DFT results

compound & symmetry & system & method & remark & result & expt. \\
\hline
MgHg$_2$ZnSe$_4$ & Ama2, orthorhombic & - & DFT-LDA & - & calculated band gap 0.29 eV & - \\
p-chloranil (C$_6$Cl$_4$O$_2$) & - & -0.75% biaxial strain in the (001) plane & HSE06+D3 & doubtful & effective mass of electrons 4.36 mₑ & - \\
K$_2$Li$_2$HfS$_4$ & C2/m, monoclinic & - & DFT (PBEsol) & doubtful & hole conductivity effective mass (directional harmonic mean) 0.677 mₑ & - \\
Ni$_5$Cu$_2$ & Immm, orthorhombic & - & EAM (force field) & - & bulk elastic modulus 166 GPa & - \\
EuPd$_6$Bi & Cmmm, orthorhombic & - & SevenNet-l3i5 (machine-learned potential) & - & ΔE$_f$ -0.39 eV per atom & - \\
Ti$_3$Co$_3$RhAl & C222$_1$, orthorhombic & - & DFT (PBEsol) & - & magnetization M 0.28 Bohr magnetons per atom & - \\
ordered InBr$_{0.8}$I$_{0.2}$ & C2/m, monoclinic & - & PET-MAD-S 1.6 (machine-learned potential) & - & V/N 37.1 Å3/atom & - \\
TaCu & Pm$\bar{3}$m, cubic & - & DFT-LDA & without LO-TO splitting & highest optical phonon frequency at Γ 150 cm^-1 & - \\
H4FeO2Br2 & C2/m & - & M08-SO & - & magnetization M 0.44 Bohr magnetons per atom & - \\
tungsten mononitride & P6$_3$mc, hexagonal & started as wurtzite & LAK & doubtful: it includes the strain energy of another functional's geometry & structural energy difference relative to the P63mc form 87.53 meV per atom & - \\
C$_{10}$H$_{18}$Br$_2$N$_4$S$_2$Sn & P$\bar{1}$, triclinic & at 6 GPa & rVV10 & - & V/N 9.0 Å3/atom & C10H18Br2N4S2Sn (P-1) at ambient pressure: volume 11.75 Å³/atom (293 K, diffraction) \\
dicobalt boride & P6$_3$/mmc, hexagonal & - & r2SCAN-L & - & ΔE$_f$ -0.01 eV per atom & - \\
Hf2C & P-3m1 & - & DFT (PBEsol) & - & V/N 16.1 Å3/atom & - \\
La$_4$Ti$_3$O$_{12}$ & R$\bar{3}$, rhombohedral & - & r2SCAN meta-GGA & doubtful & hole conductivity effective mass (directional harmonic mean) 1.362 mₑ & - \\
MgZn$_3$SeTe$_3$ & P3m1, trigonal & - & DFT (PBEsol) & - & ΔE$_f$ -0.53 eV per atom & - \\
GaAl$_3$P$_3$As & P3m1, trigonal & - & PBEsol+D3(BJ) & - & ΔE$_f$ -0.42 eV per atom & - \\